DFT results

crystal & space group & system & theory & remark & result & experiment \\
\hline
VWCrN$_{3}$ & P3m1, no. 156 & using the TaWCrN$_{3}$ cell parameters & r²SCAN & - & density of electronic states g(E) within roughly 0.2 eV on either side of the Fermi level 0.168 states/eV per atom; spin polarisation near the Fermi level 34.00 %; highest spin magnetic moment among all atomic sites 3.603 Bohr magnetons & - \\
La$_{2}$NiSi$_{3}$ & P-6m2, no. 187 & - & GGA-PBEsol & - & calculated band gap 0.00 eV & - \\
FePdCo$_{2}$ & I4/mmm, no. 139 & using the FePdPt$_{2}$ cell parameters & GGA-PBEsol & - & density of electronic states g(E) within roughly 0.2 eV on either side of the Fermi level 1.235 states/eV per atom; average Fermi velocity 2.758 10⁵ m/s; spin polarisation near the Fermi level -74.42 %; highest spin magnetic moment among all atomic sites 2.949 Bohr magnetons & - \\
MoSi$_{3}$C$_{4}$ & P3m1, no. 156 & +1.5% shear, axes [11-20] and [1-100] & MACE-MPA-0 (machine-learned potential) & - & E$_{strained}$ − E$_{unstrained}$ 0.948 meV per atom; stress in shear 1.829 GPa & - \\
Hg$_{4}$ZnS$_{2}$Te$_{3}$ & R3m, no. 160 & - & GGA-PBE & - & density ρ 6.970 g/cm^3; average nearest-neighbor distance 2.671 angstrom; a-axis length 4.454 angstrom; c lattice constant 54.69 angstrom; ⟨d$_{NN}$⟩ (Hg site, 4-fold coordination) 2.744 angstrom & - \\
CaMgOS & Pmmm, no. 47 & - & GGA-PBE & - & density ρ 2.459 g/cm^3; average nearest-neighbor distance 2.308 angstrom; a-axis length 3.769 angstrom; unit cell dimension b 3.951 angstrom; c lattice constant 5.098 angstrom; ⟨d$_{NN}$⟩ (Mg site, 4-fold coordination) 2.262 angstrom & - \\
ZrReS$_{4}$ & P-6m2, no. 187 & - & LDA (VWN) & - & net magnetization 0.00 μ_B/atom & - \\
Pb$_{4}$SnSe$_{5}$ & I4/mmm, no. 139 & - & GGA-PBE & - & formation energy from the elements -0.54 eV atom⁻¹ & - \\
Sr2CaZr3O9 & P4/mmm & at 4.5 GPa & GGA-PBEsol & - & m$_{e}$* 0.48 m0 & - \\
LiNaO & P4/nmm & -2.4% biaxial strain in the (001) plane, other dimensions held & GGA-PBEsol & - & average nearest-neighbor distance 2.094 angstrom; minimum distance from Na to its nearest neighbors 2.352 angstrom; distance from Na to its farthest first-shell neighbor 2.988 angstrom & - \\
honeycomb sodium iridate & - & uniaxial strain ∥ [100]: +2.25% & GGA-PBE & - & V/N 11.9 A^3/atom & - \\
W$_{4}$S$_{7}$Se & P3m1, no. 156 & +1.8% shear, axes [1-100] and [0001] & GFN1-xTB (tight binding) & - & calculated E$_{g}$ (direct) 1.494 eV & - \\
GaAl3N4 & P3m1 & -0.5% biaxial strain in the (0001) plane & HSE06@PBE & - & calculated E$_{g}$ (direct) 4.736 eV & Al0.75Ga0.25N (alloy, wurtzite, P63mc): band gap = 5.25 eV (film, 300 K, deep-UV photoluminescence) \\
CdZnSSe & P3m1, no. 156 & - & RPBE & - & V/N 26.4 A^3/atom & - \\
LiBiO3 & R-3c & - & GGA-PBEsol & - & G$_{VRH}$ 64.95 GPa; aggregate Young's modulus Y (VRH) 164.2 GPa; stiffness matrix element C11 206.5 GPa; stiffness matrix element C12 75.08 GPa; stiffness matrix element C13 79.19 GPa & - \\
CaPdO2 & P4/mmm & - & SevenNet-l3i5 (machine-learned potential) & - & V/N 13.3 A^3/atom & - \\
Al13Os4 & C2/m & - & GGA-PBEsol & - & a-axis length 17.60 angstrom; unit cell dimension b 4.215 angstrom; c lattice constant 7.762 angstrom; density ρ 7.124 g/cm^3; average nearest-neighbor distance 2.545 angstrom; ∠(a, c) of the conventional cell 115.8 ° & - \\
Hg$_{2}$Cd$_{2}$SeTe$_{3}$ & Pmmm, no. 47 & - & r²SCAN & doubtful & density of electronic states g(E) within roughly 0.2 eV on either side of the Fermi level 0.370 states/eV per atom & - \\
scandium sesquioxide (Sc$_{2}$O$_{3}$) & R-3c, no. 167 & uniaxial strain ∥ [0001]: +2%, transverse dimensions constant & GGA-PBEsol & without LO-TO splitting & highest-frequency Γ mode without LO–TO splitting 625 cm^-1 & unstrained Sc2O3 (Ia-3): highest zone-centre phonon = 669 cm⁻¹ (powder, Raman) \\
sinoite (disilicon dinitride oxide) & - & uniaxial strain ∥ [010]: +3% & GGA-PBE & - & a-axis length 8.893 angstrom; unit cell dimension b 5.714 angstrom; c lattice constant 4.881 angstrom; density ρ 2.683 g/cm^3; average nearest-neighbor distance 1.677 angstrom; minimum distance from Si to its nearest neighbors 1.638 angstrom & Si2N2O (Cmc21): a = 8.843, b = 5.473, c = 4.835 Å (diffraction, on the paper's own axes); unstrained Si2N2O (orthorhombic, Cmc21): density = 2.81 g/cm³ (theoretical density) \\
BaSnTi2O6 & Amm2 & - & r²SCAN & - & calculated band gap 1.99 eV & - \\
SiIn & I-4m2, no. 119 & 1.5 GPa & PW91 & - & calculated band gap 0.00 eV & - \\
H2Se & P42nm & - & HSE06@PBE & - & calculated E$_{g}$ (direct) 4.606 eV & - \\
BaSnZr2O6 & Pmm2 & +0.5% biaxial strain in the (001) plane & r²SCAN & - & calculated band gap 3.13 eV & - \\
lanthanum pyrosilicate (La$_{2}$Si$_{2}$O$_{7}$) & Cmc2$_{1}$, no. 36 & - & GGA-PBEsol & - & formation energy from the elements -3.17 eV atom⁻¹ & - \\
gallium monoarsenide (GaAs) & I4mm, no. 107 & 1.5 GPa & GFN1-xTB (tight binding) & - & V/N 20.6 A^3/atom & GaAs (F-43m) at ambient pressure: volume = 22.59 Å³/atom (diffraction) \\
WMo$_{3}$Te$_{8}$ & Imm2, no. 44 & uniaxial strain ∥ [100]: -1% & rev-vdW-DF2 & - & a-axis length 3.500 angstrom; unit cell dimension b 28.20 angstrom; c lattice constant 6.134 angstrom; density ρ 8.189 g/cm^3; average nearest-neighbor distance 2.728 angstrom; minimum distance from W to its nearest neighbors 2.732 angstrom & - \\
EuMn2CoGa2 & P6/mmm & - & PBE+U & - & formation energy from the elements -0.09 eV atom⁻¹ & - \\
PbCdS2 & R-3m & - & HSE & - & calculated band gap 1.43 eV & - \\
In$_{4}$PAs$_{3}$ & R3m, no. 160 & uniaxial strain ∥ [11-20]: +2.4%, transverse dimensions constant & r²SCAN & - & E$_{strained}$ − E$_{unstrained}$ 5.071 meV per atom; tension-positive uniaxial stress 2.401 GPa & - \\
tetragonal caesium superoxide & - & - & GGA-PBEsol & - & density of electronic states g(E) within roughly 0.2 eV on either side of the Fermi level 2.082 states/eV per atom; average Fermi velocity 0.995 10⁵ m/s & - \\
InAlO3 & P63/mmc & - & PW91 & - & calculated E$_{g}$ (direct) 2.694 eV & - \\